First-principles data

formula & space group & system & observed & method & remark & workfunction [eV] \\
\hline
Ni$_3$Sn$_3$Bi & Cm, #8 & (010) facet, film thickness 10.2 Å & - & r2SCAN meta-GGA & - & 4.47 \\
ZrN & P63/mmc & (10-10) surface, 8.2 Å film & ZrN (Fm-3m): work function 3.9 eV & DFT (PBE) & - & 3.31 \\
Mo3CrN4 & P-6m2 & (11-20) surface, 4.2 Å film & - & DFT-LDA & doubtful & 4.56 \\
CoAg & R-3m & (11-20) surface, 4.1 Å film & - & WC & - & 4.14 \\
TaWMo$_2$Si$_8$ & Cmm2, #35 & (010) facet, film thickness 3.9 Å & - & r2SCAN+rVV10 & - & 4.54 \\
fluorite-type CoSi$_2$ & Fm-3m, #225 & (111) facet, film thickness 9.3 Å & CoSi2 (Fm-3m): work function 4.4 eV & DFT (PBE) & - & 5.18 \\
NdLaTe$_6$ & - & neutral neodymium monovacancy ($\mathrm{V_{Nd}}$) in a sheet, simulation box of 32 atoms & - & r2SCAN meta-GGA & doubtful & 5.28 \\
InSb & - & film, in (110) orientation,, ca. 9 Å thick, outermost antimony exchanged for nitrogen & - & DFT (PBEsol) & - & 4.75 \\
Zr$_3$C$_2$N & P6$_3$22, #182 & (10-10) facet, film thickness 9.7 Å & - & DFT (PBEsol) & - & 3.31 \\
NiBr$_2$ & - & bromine-site sulfur ($\mathrm{S_{Br}}$) in a sheet, substituted fraction x = 1/24 & - & DFT (PBEsol) & - & 5.38 \\
L11 PtPd & R-3m & (11-20) surface, 6.9 Å film & - & revPBE & - & 4.73 \\
NiSe & P4/nmm & sheet, 3 layers & - & optB86b-vdW & - & 5.02 \\
Sn & - & film, in (111) orientation,, ca. 8 Å thick, outermost tin exchanged for silver & - & DFT-LDA & - & 4.58 \\
MgAl$_4$ & P-1, #2 & (010) facet, film thickness 4.7 Å & - & DFT (PBEsol) & - & 4.25 \\
InPN2 & P3m1 & sheet, 4 layers & - & DFT-LDA & doubtful & 4.48 \\
TiNiSi$_2$ & - & film, in (001) orientation,, ~10 Å thick, indexed on the ordered crystal's axes, outermost Ti replaced by Zr & - & DFT (PBEsol) & - & 3.09 \\
HfTeS$_2$ & - & tellurium-site chlorine ($\mathrm{Cl_{Te}}$) in a sheet, x_Cl = 12.5% & - & DFT (PBEsol) & doubtful & 5.05 \\
1T-CoTe$_2$ & - & two-dimensional structure, 2-layer-thick film & - & r2SCAN meta-GGA & - & 5.09 \\
TaS$_2$ & R-3m, #166 & two-dimensional structure, 1-layer & TaS2 (P63/mmc): work function 5.6 eV & LDA+SOC & - & 5.32 \\
HfTiSi$_2$ & P2$_1$/m, #11 & (110) facet, film thickness 12.0 Å & - & r2SCAN meta-GGA & - & 3.34 \\
hcp Ir & P6$_3$/mmc, #194 & (10-10) facet, film thickness 7.1 Å & Ir (Fm-3m): work function 5.67 eV (one particular crystal face) & vdW-DF-C09 & - & 5.17 \\
FeRh & - & film, in (110) orientation,, ca. 8 Å thick, outermost iron exchanged for titanium & - & DFT (PBE) & - & 4.45 \\
TiNiGe & Pnma, #62 & (001) facet, film thickness 7.1 Å & - & BLYP & - & 3.66 \\
HfTiGeSi3 & C2 & (100) surface, 4.3 Å film & - & DFT-LDA & - & 4.31 \\
Fe$_2$PtNi & Pmmm, #47 & (110) facet, film thickness 8.6 Å & - & WC & - & 4.83 \\
AuCuAl$_2$ & P2$_1$/m, #11 & (100) facet, film thickness 18.6 Å & - & RPBE & - & 4.14 \\
Fe$_4$Ni & I4/mmm, #139 & (001) facet, film thickness 7.1 Å & - & revPBE & - & 3.14 \\
HfNbC$_2$ & P-6m2, #187 & (11-20) facet, film thickness 6.4 Å & - & r2SCAN meta-GGA & - & 3.66 \\
Ni3Te2 & P21/m & (010) surface, 3.8 Å film & - & r2SCAN meta-GGA & doubtful: the reference from which the result counts may be unsound & 4.79 \\
CoFe & R-3m, #166 & (11-20) facet, film thickness 6.3 Å & - & DFT (PBE) & - & 4.23 \\
ZrTaN2 & P-3m1 & (10-10) surface, 5.2 Å film & - & optB88-vdW & - & 4.19 \\
CoNiCu & P3m1, #156 & (11-20) facet, film thickness 6.3 Å & - & DFT (PBE) & - & 4.43 \\